Computed values

We ran MACE-MPA-0 (machine-learned potential) on HgAgNaO₂ (I4mm, No. 107) and found that its lowest optical phonon at the zone centre (negative if imaginary) is 65.38 cm⁻¹. When antifluorite Rb2S (Fm-3m) (at 1 GPa) is calculated with DFT (PBEsol), the volume is 35.9 Å³ per atom. Experiment gives Rb2S (Fm-3m) at ambient pressure a volume of 37.31 Å³/atom (diffraction). We ran r2SCAN meta-GGA on rock-salt PbSe (Fm-3m) (+2% biaxial strain in the (001) plane, other dimensions held) and found that its energy relative to the unstrained cell is 9.239 meV/atom and its mean in-plane stress, positive in tension is 2.486 GPa. When CuAuTa₂ (Pmmm, No. 47) is calculated with MACE-MPA-0 (machine-learned potential), the formation energy is 0.04 eV per atom. We ran DFT (PBEsol) on AgAu₄ (C2/m, No. 12) (+1% uniaxial strain along [010]) and found that its lattice constant a is 9.523 Å, its lattice constant b is 2.916 Å, its lattice constant c is 7.028 Å, its density is 17.57 g/cm³, its mean distance to the nearest neighbour is 2.860 Å and its shortest distance from Au to its first shell of neighbours is 2.857 Å. We ran DFT (PBEsol) on InAg₃ (P3̄m1, No. 164) (+2.4% biaxial strain in the (0001) plane) and found that its volume is 18.7 Å³ per atom. Measurements on unstrained InAg3 (Pm-3m) find a volume of 17.79 Å³/atom (diffraction). We ran DFT (PBE) on Al₉CuAgIr (P4mm, No. 99) and found that its density of states within about 0.4 eV of the Fermi level is 0.344 states/eV per atom. When ilmenite-type manganese metatitanate (-4.5% biaxial strain in the (0001) plane) is calculated with rigid-ion Morse (force field), the energy relative to the unstrained cell is 55.86 meV/atom and the mean in-plane stress, positive in tension is -18.76 GPa. When InTlI₂ (P4/mmm, No. 123) is calculated with DFT-LDA (remark: without LO-TO splitting), the highest zone-center phonon frequency is 89 cm⁻¹. We ran DFT (PBE) on Cu3SbS4 (R3m) (at 1.5 GPa) and found that its volume is 19.6 Å³ per atom. In the lab, Cu3SbS4 (I-42m) at ambient pressure shows a volume of 19.49 Å³/atom (diffraction). We ran DFT (PBEsol) on rock-salt cadmium(II) telluride (Fm3̄m, No. 225) and found that its elastic constant C44 is 15.62 GPa, its Poisson's ratio (Hill average) is 0.330, its longitudinal speed of sound in a polycrystal is 3.415 km/s, its transverse speed of sound in a polycrystal is 1.719 km/s and its elastic Debye temperature is 191.2 K. When CdTe (F-43m) is measured, the longitudinal speed of sound is 3.08 km/s. When CdTe (cubic, F-43m) is measured, the Debye temperature is 162 K (300 K). When CdTe (zincblende, F-43m) is measured, the Poisson's ratio is 0.41 and the transverse speed of sound is 1.7 km/s (300 K). When Cd8Se3Te5 (Pm) (-2.4% uniaxial strain along [010]) is calculated with bond-order (force field), the energy relative to the unstrained cell is 2.516 meV/atom and the uniaxial stress, positive in tension is -1.023 GPa. We ran DFT (PBE) on GaInAsBi (R3m, No. 160) and found that its formation energy is -0.12 eV per atom. When MoSiC₂ (P3m1, No. 156) (+1% biaxial strain in the (10-10) plane) is calculated with DFT (PBEsol), the lowest optical phonon at the zone centre (negative if imaginary) is 153.9 cm⁻¹. We ran TPSS on Li₈PbO₆ (octalithium plumbate) (R3̄, No. 148) and found that its computed band gap is 2.71 eV. We ran PBE+D3 on beta-elemental tin and found that its density of states within about 0.2 eV of the Fermi level is 0.469 states/eV per atom and its mean Fermi velocity is 12.86 10⁵ m/s. We ran r²SCAN+rVV10 on SnGe2Sb2Se6 (R3m) and found that its volume is 25.9 Å³ per atom. When AlRuLa₂O₆ (I4/m, No. 87) is calculated with DFT (PBE), the density of states within about 0.2 eV of the Fermi level is 0.431 states/eV per atom, the spin polarisation near the Fermi level is -88.74 % and the largest spin moment on one atom is 0.703 μB. When GaCl₂ (digallium tetrachloride) (Pnna, No. 52) (+3% biaxial strain in the (001) plane, other dimensions held) is calculated with DFT (PBE), the hole mass (harmonic mean over directions) is 2.131 m_e. When MnW (Pm3̄m, No. 221) is calculated with DFT (PBEsol) (remark: not the ground state), the density is 15.14 g/cm³, the mean distance to the nearest neighbour is 2.572 Å, the lattice constant a is 2.969 Å and the shortest distance from W to another atom is 2.572 Å. When CoCuLi₄O₄ (P2/m, No. 10) is calculated with DFT (PBE), the shortest distance from Co to its first shell of neighbours is 1.897 Å and the longest distance from Co to its first shell of neighbours is 1.897 Å. We ran HSE06@PBE on HfSiC2 (P63mc) (-2.25% biaxial strain in the (0001) plane) and found that its computed smallest direct gap is 1.361 eV. We ran HSE06 hybrid DFT on Ru₂BiKO₆ (Imm2, No. 44) and found that its net magnetic moment is 0.40 μB per atom. When Cd₂SnO₄ (dicadmium stannate) (Fd3̄m, No. 227) is calculated with DFT (PBE), the bulk modulus is 125 GPa. When VTaN₂ (P3m1, No. 156) is calculated with DFT-LDA, the density of states within about 0.4 eV of the Fermi level is 0.563 states/eV per atom. When AlIn₂PAs₂ (Cm, No. 8) (-0.8% uniaxial strain along [010]) is calculated with DFT-LDA, the hole mass (harmonic mean over directions) is 0.119 m_e, the energy relative to the unstrained cell is 0.525 meV/atom and the uniaxial stress, positive in tension is -0.756 GPa. When In₂Ti₃Zr₃C₂ (P4̄m2, No. 115) (+0.75% biaxial strain in the (001) plane) is calculated with DFT (PBEsol), the density of states within about 0.2 eV of the Fermi level is 0.654 states/eV per atom, the energy relative to the unstrained cell is 1.853 meV/atom and the mean in-plane stress, positive in tension is 2.372 GPa. We ran DFT (PBE) on Nb3Ni4B7 (Cmcm) and found that its volume is 9.5 Å³ per atom. We ran PBE+U on Co₂NiLa₄O₁₀ (I4/mmm, No. 139) and found that its formation energy is -2.76 eV per atom. We ran rev-vdW-DF2 on MnPS₃ (manganese thiophosphate) (C2/m, No. 12) (-0.75% uniaxial strain along [010]) and found that its mean electron effective mass is 1.87 electron masses. When CrV₃O₈ (Cmmm, No. 65) (+1% biaxial strain in the (001) plane) is calculated with DFT (PBEsol), the density of states within about 0.4 eV of the Fermi level is 0.464 states/eV per atom, the spin polarisation near the Fermi level is 60.69 %, the largest spin moment on one atom is 2.000 μB, the energy relative to the unstrained cell is 2.402 meV/atom and the mean in-plane stress, positive in tension is 3.972 GPa. When La₂Si₂O₇ (lanthanum pyrosilicate) (Cmc2₁, No. 36) is calculated with SevenNet-l3i5 (machine-learned potential), the volume is 11.7 Å³ per atom. In experiments on La2Si2O7 (P-1), the volume is 13.17 Å³/atom (diffraction).